DFT results

| Formula | Symmetry | System | Functional | Result | measured |
|---|---|---|---|---|---|
| ZnHg2PbSe4 | R3m | in the PbHg2ZnS4 lattice | DFT-r2SCAN | calculated smallest direct gap 0.837 eV | - |
| BaAg2GeSSe3 | Cm | -2.25% uniaxial strain along [100] | DFT-HSE06 | calculated smallest direct gap 1.619 eV; energy relative to the unstrained cell 1.023 meV/atom; uniaxial stress, positive in tension -0.587 GPa | - |
| C18H14O2S2 | P-1 | - | HSE06+D3(BJ) | calculated smallest direct gap 1.636 eV | - |
| anti-Ruddlesden–Popper Ca4As2O | I4/mmm | under biaxial strain of +1.5% in the (100) plane | DFT-HSE06 | calculated smallest direct gap 2.185 eV; energy relative to the unstrained cell 4.240 meV/atom; mean in-plane stress, positive in tension 2.026 GPa | - |
| Pd2CaSrO6 | Amm2 | uniaxial [010] strain of -2.4% | DFT-PBEsol | calculated smallest direct gap 0.660 eV | - |
| β-PbO | Pbcm | uniaxial [001] strain of +0.8% | HSE06+D3 | calculated smallest direct gap 3.450 eV; energy relative to the unstrained cell 0.258 meV/atom; uniaxial stress, positive in tension 0.649 GPa | unstrained PbO (P4/nmm): smallest direct gap = 2.84 eV (300 K, optical absorption) |
| CaIrO3-type MgGeO3 | - | under biaxial strain of +0.5% in the (001) plane | DFT-r2SCAN | calculated smallest direct gap 3.532 eV | unstrained MgGeO3 (Pbca): optical gap = 5.68 eV (polycrystal, 295 K, diffuse reflectance) |
| thortveitite-type In2Si2O7 | - | -4.5% (010) biaxial strain, out-of-plane dimension fixed | DFT (LDA) | calculated smallest direct gap 3.437 eV | - |